Simulation summary

GeSi3 [P3m1], at 2 GPa by GFN1-xTB (tight binding) -> volume 22.0 Å3/atom
ZrCdPbTe$_{4}$ [R3m] by rev-vdW-DF2 -> volume 32.9 Å3/atom
SnCdCu$_{2}$Te$_{2}$S$_{2}$ [Fmm2], ε$_{biax}$ = +2% in the (001) plane by PBEsol -> volume 25.1 Å3/atom
ordered MgCuS$_{1.25}$Se$_{0.75}$ [R3m] by PET-OMat-S (machine-learned potential) -> volume 21.5 Å3/atom
PdFeAs$_{2}$Se$_{2}$ [P2$_{1}$], under 2.5 GPa by PET-OMAD-S (machine-learned potential) -> volume 16.4 Å3/atom
WC [P63mc] by rev-vdW-DF2 -> volume 12.5 Å3/atom [experimental value: WC (P-6m2): volume = 10.32 Å³/atom (diffraction)]
CoVSi [F$\bar{4}$3m], ε$_{biax}$ = -1% in the (001) plane by PBE -> volume 13.1 Å3/atom [experimental value: unstrained CoVSi (Pnma): volume = 12.23 Å³/atom (293 K, diffraction)]
SnTiPb$_{2}$O$_{6}$ [P4/mmm] by PET-MAD-S 1.6 (machine-learned potential) -> volume 12.9 Å3/atom
Ir$_{2}$BaP$_{2}$ [I4/mmm] by PET-MAD-S 1.6 (machine-learned potential) -> volume 20.1 Å3/atom [experimental value: volume = 19.58 Å³/atom (diffraction)]
hexagonal close-packed tantalum by optB88-vdW -> volume 18.7 Å3/atom [experimental value: Ta (P-421m): volume = 18.41 Å³/atom (diffraction)]
zinc selenide by PBEsol -> volume 22.4 Å3/atom [experimental value: volume = 22.76 Å³/atom (diffraction)]
AlZnScO$_{4}$ [R3m] by r2SCAN -> volume 10.8 Å3/atom
Na3Bi2 [C2/c], -1.2% uniaxial strain along [100] by PBEsol -> volume 29.7 Å3/atom
Fe$_{5}$Co$_{3}$ [Cmm2], under 12 GPa by PBEsol -> volume 10.3 Å3/atom
ordered FeSe$_{0.5}$Te$_{0.5}$ [P$\bar{3}$m1] by PW91 -> volume 18.4 Å3/atom
Al$_{2}$Mg [Fmmm] by r2SCAN -> volume 17.8 Å3/atom
MgZnO2 [R3m], +0.5% biaxial strain in the (0001) plane by WC -> volume 12.0 Å3/atom
Sn$_{3}$CGe$_{2}$ [Cm] by PBEsol -> volume 23.9 Å3/atom
NiCoSi$_{4}$ [P4/mmm] by LDA -> volume 12.3 Å3/atom
NbSi4C5 [P3m1] by PET-MAD-S 1.6 (machine-learned potential) -> volume 11.1 Å3/atom
AlAuZnO$_{4}$ [R3m], under 8 GPa by PBEsol -> volume 10.9 Å3/atom
MgRuO3 [R-3] by PET-OMat-S (machine-learned potential) -> volume 10.7 Å3/atom
BiSbSe2Te [R3m] by PBE+D3(BJ) -> volume 28.9 Å3/atom
V$_{2}$Nb$_{3}$CN$_{4}$ [Amm2], ε$_{biax}$ = +4.5% in the (010) plane by PET-MAD-S 1.6 (machine-learned potential) -> volume 10.9 Å3/atom
IrMo [R$\bar{3}$m] by r2SCAN+rVV10 -> volume 14.7 Å3/atom [experimental value: IrMo (Pmma): volume = 14.64 Å³/atom (diffraction)]
AlGaInP$_{3}$ [P3m1] by r2SCAN -> volume 22.1 Å3/atom
β-PbO2 [P42/mnm], +0.8% uniaxial strain along [110] by PBE -> volume 14.9 Å3/atom [experimental value: unstrained PbO2 (P42/mnm): volume = 13.88 Å³/atom (diffraction)]
δ1-molybdenum mononitride, ε$_{biax}$ = -1.5% in the (0001) plane by PBEsol -> volume 9.7 Å3/atom [experimental value: unstrained MoN (P63mc): volume = 10.01 Å³/atom (diffraction)]
ordered Sb$_{2}$S$_{1.5}$Te$_{1.5}$ [C2/m], ε$_{biax}$ = +1% in the (001) plane by MACE-MPA-0+D3(BJ) (machine-learned potential) -> volume 29.0 Å3/atom
ordered Cd$_{0.5}$Zn$_{0.5}$Si$_{2}$O$_{5}$ [Amm2] by r2SCAN -> volume 10.0 Å3/atom
In$_{3}$Mg [I4/mmm] by PBE -> volume 25.5 Å3/atom
Zn$_{2}$PBr [R3m] by PBE+D3(BJ) -> volume 23.3 Å3/atom